{"compound": "ordered Cd0.5Hg0.5S0.5Se0.5", "space_group": "R3m, No. 160", "method": "PET-OMat-S (machine-learned potential)", "formation enthalpy [eV per atom]": -0.38}
{"compound": "ordered In0.5Ga0.5Te", "space_group": "P4/mmm, No. 123", "method": "r2SCAN meta-GGA", "remark": "without LO-TO splitting", "maximum zone-center phonon frequency (no LO-TO splitting) [1/cm]": 118}
{"compound": "LaYSc2O6", "space_group": "P-3m1, No. 164", "system": "biaxial ε∥ = -1.5%, (0001) plane", "method": "MACE-MPA-0 (machine-learned potential)", "ΔE vs. the undeformed cell [meV/atom]": 4.554, "average in-plane stress (σxx + σyy)/2 (tensile > 0) [GPa]": -3.370}
{"compound": "Ag9CuIn2Sn4", "space_group": "Cm, No. 8", "system": "under uniaxial strain of +3% in the [100] direction, other dimensions fixed", "method": "DFT (PBEsol)", "average nearest-neighbor distance ⟨dNN⟩ [angstrom]": 2.861, "shortest Cu–neighbor distance in the first coordination shell [angstrom]": 2.775, "longest Cu–X distance (X = first-shell neighbor) [angstrom]": 3.461}
{"compound": "ordered AgIn0.5Ga0.5Se2", "space_group": "I-4, No. 82", "method": "HSE06@PBE", "calculated minimum direct band gap [eV]": 1.040, "measured": "AgIn0.5Ga0.5Se2 (alloy, I-42d): band gap 1.4 eV (optical transmission edge)"}
{"compound": "huntite-type LaFe3B4O12", "system": "(0001) plane strained biaxially by +1.5%, remaining dimensions unchanged", "method": "HSE06 hybrid DFT", "remark": "not the ground state", "calculated bandgap [eV]": 3.26}
{"compound": "Mn2CoO3", "space_group": "P-3m1, No. 164", "method": "rigid-ion Morse (force field)", "remark": "doubtful: it relaxed to a cell whose proportions differ from the given one's by over 8%", "minimum optical phonon frequency ω_min at the Γ point (imaginary modes negative) [1/cm]": 122.6}
{"compound": "GeSiCSn", "space_group": "Cm, No. 8", "system": "biaxial ε∥ = +1.5%, (100) plane", "method": "DFT (PBE)", "cell length a [angstrom]": 12.70, "lattice parameter b [angstrom]": 3.575, "cell length c [angstrom]": 7.109, "density ρ [g/cm3]": 4.859, "average nearest-neighbor distance ⟨dNN⟩ [angstrom]": 2.093, "shortest Ge–neighbor distance in the first coordination shell [angstrom]": 2.337}
{"compound": "Mg6SeTe5", "space_group": "Cm, No. 8", "method": "DFT (PBEsol)", "minimum optical phonon frequency ω_min at the Γ point (imaginary modes negative) [1/cm]": 37.94}
{"compound": "ordered Ga0.625Al0.375S", "space_group": "P3m1, No. 156", "method": "PBE+D3(BJ)", "direction-averaged hole mass mh (harmonic mean) [m₀]": 0.549}
{"compound": "CsMnTlO3", "space_group": "Cmcm", "method": "r2SCAN meta-GGA", "largest local magnetic moment (spin contribution) [Bohr magnetons]": 2.710}
{"compound": "ordered NaCl0.8Br0.2", "space_group": "R-3m, No. 166", "system": "biaxial ε∥ = -2.4%, (0001) plane", "method": "DFT-LDA", "volume per atom [Å3/atom]": 20.9}
{"compound": "YNi2P2", "space_group": "I4/mmm, No. 139", "method": "DFT (PBE)", "density of states N(E) averaged over approximately EF ± 0.2 eV [states/eV per atom]": 0.316, "direction-averaged ωp [eV]": 4.089, "basal-plane Drude plasma energy ħω_p [eV]": 3.903, "c-axis Drude plasma frequency [eV]": 4.437, "directionally averaged resistivity–mean free path product [10⁻¹⁶ Ω m²]": 15.54, "product of resistivity and electron mean free path in the ab plane [10⁻¹⁶ Ω m²]": 17.35}
{"compound": "PbMnCl2I2", "system": "sheet", "method": "PBEsol+U", "remark": "doubtful", "electron effective mass [m₀]": 0.37}
{"compound": "ZrTiGe2", "space_group": "Pmma", "method": "PET-OMat-S (machine-learned potential)", "remark": "without LO-TO splitting", "maximum zone-center phonon frequency (no LO-TO splitting) [1/cm]": 277}
{"compound": "ordered YTa0.5Nb0.5O4", "space_group": "C2, No. 5", "system": "uniaxial strain ∥ [001]: -1.5%", "method": "DFT (PBEsol)", "minimum optical phonon frequency ω_min at the Γ point (imaginary modes negative) [1/cm]": 126.9}